Computed values

With PET-OMat-S (machine-learned potential), we obtain for SnPbGe₂Si₁₆ in Pm (biaxial ε∥ = +4.5%, (001) plane) a strain energy of 42.49 meV atom⁻¹ and a mean in-plane stress (negative in compression) of 6.252 GPa.

With PBEsol, we obtain for Mn₂Fe₃ in Fmmm (+2.4% [010] uniaxial strain) a longest Mn bond length in the first coordination shell of 2.427 angstrom and a mean lateral strain ε_lat of -0.643 %.

With LDA, we obtain for rhombohedral AgBiSe₂ a cell volume per atom of 23 Å³ per atom. In experiments on it, the volume is 24.77 Å³/atom (diffraction).

With PET-MAD-S 1.6 (machine-learned potential), we obtain for Sn₃Si₄Ge₇ in R3m (biaxial ε∥ = -0.8%, (0001) plane) a strain energy of 1.407 meV atom⁻¹ and a mean in-plane stress (negative in compression) of -1.146 GPa.

Calculations on In₃SbS₂Se₄ in Cm (+0.5% [100] uniaxial strain) with PBE+D3(BJ) yield a cell length a of 6.941 angstrom, a unit-cell parameter b of 3.912 angstrom, a unit cell dimension c of 18.54 angstrom, a crystallographic density Dx of 5.583 g/cm^3, an average nearest-neighbor distance ⟨dNN⟩ of 2.654 angstrom and a d_min(In–first shell) of 2.526 angstrom.

With PBE, we obtain for ordered Ga₀.₇₅Al₀.₂₅P in R3m (biaxial ε∥ = +2.4%, (0001) plane) an average electron effective mass of 0.19 mₑ.

Calculations on GaAl₂N₃ in P3m1 with PBEsol yield a calculated band-gap energy of 2.8 eV. As measured, GaAl2N3 (alloy, P63mc) has a band gap of 4.87 eV (film, optical transmittance and reflectance).

Calculations on CSi₃ in P3m1 with LAK yield a density of electronic states g(E) within roughly 0.2 eV on either side of the Fermi level of 0.149 states/eV per atom.

Calculations on LiBaLaTeO6 in F-43m with SevenNet-l3i5 (machine-learned potential) yield a cell volume per atom of 13 Å³ per atom.

With PBE+U, we obtain for NaCaCrF₆ in P-31c an E_form of -3.5 eV per atom.

With PET-OMat-S (machine-learned potential), we obtain for KNiPS4 in P42/mnm (+3% biaxial strain in the (001) plane) a strain energy of 8.992 meV atom⁻¹ and a mean in-plane stress (negative in compression) of 1.668 GPa.

Calculations on Al4P3As in Amm2 (-3.6% biaxial strain in the (001) plane, other dimensions held) with PET-OMat-S (machine-learned potential) (remark: without LO-TO splitting) yield a top zone-centre optical mode of 459 1/cm.

With LDA, we obtain for ordered Ge₀.₁₂₅Si₀.₈₇₅ in Amm2 (at p = 1.5 GPa) a cell volume per atom of 20 Å³ per atom.

With PET-OMat-S (machine-learned potential), we obtain for In₃GaAl₂N₆ in P3m1 a cell volume per atom of 13 Å³ per atom.

With GFN1-xTB (tight binding), we obtain for wurtzite BP in P6₃mc an isotropic shear modulus μ (Hill approximation) of 137.0 GPa, an isotropic Young's modulus in the Voigt–Reuss–Hill (VRH) scheme of 321.0 GPa, a c11 of 360.8 GPa, a c12 of 76.51 GPa and a c13 of 43.31 GPa. When BP (F-43m) is measured, the shear modulus is 136 GPa and the Young's modulus is 324 GPa.

With PBE, we obtain for LaFe₃Si₂ in P6/mmm a cell volume per atom of 15 Å³ per atom.